First-principles data

Calculations on magnesium silver antimonide (Mg3AgSb3) (space group P4/nmm) with r²SCAN+rVV10 yield an E_f of -0.19 eV/atom.
With r²SCAN+rVV10, we obtain for CuTiSbS4 (space group P21/m) an E_f of -0.79 eV/atom.
With r²SCAN+rVV10, we obtain for magnesium tin arsenide (MgSn2As2) (space group I41/amd) an E_f of -0.26 eV/atom.
With r²SCAN+rVV10, we obtain for ScAs3Se6 (space group P-1) an E_f of -0.58 eV/atom.
With hybrid DFT (HSE06), we obtain for barium cobalt iron nitride (Ba4CoFeN4) (space group P21/m) an E_f of -0.51 eV/atom.
With DFT (r2SCAN), we obtain for Hf4Ta3 (space group P6/mmm) an E_f of 0.13 eV/atom.
Calculations on potassium samarium antimonide (K3SmSb2) (space group Ibam) with r²SCAN+rVV10 yield an E_f of -0.80 eV/atom.
With DFT (r2SCAN), we obtain for hafnium vanadium germanide (Hf6V2Ge) (space group P63/mmc) an E_f of -0.10 eV/atom.
Experiment gives CdTe (F-43m) a formation enthalpy of -100.4 kJ/mol (experimental value from handbooks). With HSEsol, we obtain for CdTe (space group Pbca) an E_f of -0.49 eV/atom.
Calculations on (H3O)Fe2O(AsF6)4F (space group Pm) with r²SCAN+U+rVV10 yield an E_f of -2.16 eV/atom.
Calculations on Na2CdGeS4 (space group Pc) (NSP calculation) with r²SCAN+rVV10 yield an E_f of -0.93 eV/atom.
With DFT (r2SCAN), we obtain for lanthanum zirconium oxide (LaZrO2) (space group P3) an E_f of -2.95 eV/atom.
Calculations on Zr3BN5 (space group Pnma) with DFT (r2SCAN) yield an E_f of -1.66 eV/atom.
With DFT (r2SCAN), we obtain for Nb11Tc7O52 (space group P3) an E_f of -2.19 eV/atom.
Calculations on Ni4Co3V9B18N18Cl32 (space group Cm) with r²SCAN+rVV10 yield an E_f of -1.43 eV/atom.
With DFT (PBEsol), we obtain for cobalt palladium sulfide (CoPd3S4) (space group P42/m) an E_f of -0.35 eV/atom.